[GGA-PBEsol] NaMgAs (space group P4/nmm), +1% equibiaxial strain in (001) (remark: doubtful): directionally averaged hole effective mass (harmonic mean) = 0.251 m_e
[LDA] Li4ClF3 (space group Pm-3m): directionally averaged hole effective mass (harmonic mean) = 1.117 m_e
[PW91] wurtzite beryllium monoxide, at 3 gigapascals: directionally averaged hole effective mass (harmonic mean) = 1.051 m_e
[GLLB-SC] TiSiC2 (space group P3m1), -2% uniaxial strain along [0001]: directionally averaged hole effective mass (harmonic mean) = 0.513 m_e
[rSCAN] 3C-carborundum (space group F-43m), uniaxial strain ∥ [110]: +2.4%: directionally averaged hole effective mass (harmonic mean) = 0.478 m_e, strain energy per atom = 8.673 meV per atom, axial stress under uniaxial loading (tensile positive) = 11.12 GPa; vs lab value: unstrained SiC (3C, F-43m): hole mass 0.45 m_e
[GGA-PBEsol] AlBN2 (space group P-4m2) (remark: doubtful): directionally averaged hole effective mass (harmonic mean) = 0.706 m_e
[GGA-PBEsol] lithium hydride (space group Fm-3m): directionally averaged hole effective mass (harmonic mean) = 0.380 m_e, G_H = 44.79 GPa, isotropic Young's modulus in the Voigt–Reuss–Hill (VRH) scheme = 95.78 GPa, single-crystal elastic constant C11 = 90.34 GPa, single-crystal elastic constant C12 = 10.41 GPa; vs lab value: shear modulus 36.5 GPa (polycrystal, 298 K, 7Li isotope, Voigt average of single-crystal constants, ultrasound), Young's modulus 77.6 GPa (polycrystal, 298 K, 7Li isotope, ultrasound), C11 63.6 GPa (single crystal, ultrasonic sound velocity), C12 14.93 GPa (B1, single crystal, 298 K)
[GGA-PBE] ferroelectric lithium metaniobate (space group R3c): directionally averaged hole effective mass (harmonic mean) = 1.960 m_e
[WC] rock-salt PbSe (space group Fm-3m), +2.25% biaxial strain in the (001) plane (remark: doubtful: the gap is so narrow that the bands may be inverted): directionally averaged hole effective mass (harmonic mean) = 0.100 m_e; vs lab value: unstrained PbSe (Fm-3m): hole mass 0.34 m_e (300 K)
[SCAN] zinc-blende gallium monophosphide, lattice parameters set to AlP values: directionally averaged hole effective mass (harmonic mean) = 0.215 m_e; vs lab value: unstrained GaP (F-43m): hole mass 0.67 m_e (300 K)
[r²SCAN] rubidium silver bismuth chloride (space group Fm-3m), lattice parameters set to Cs2AgBiCl6 values: directionally averaged hole effective mass (harmonic mean) = 0.436 m_e
[GGA-PBE] strontiofluorite (strontium difluoride) (remark: doubtful): directionally averaged hole effective mass (harmonic mean) = 2.310 m_e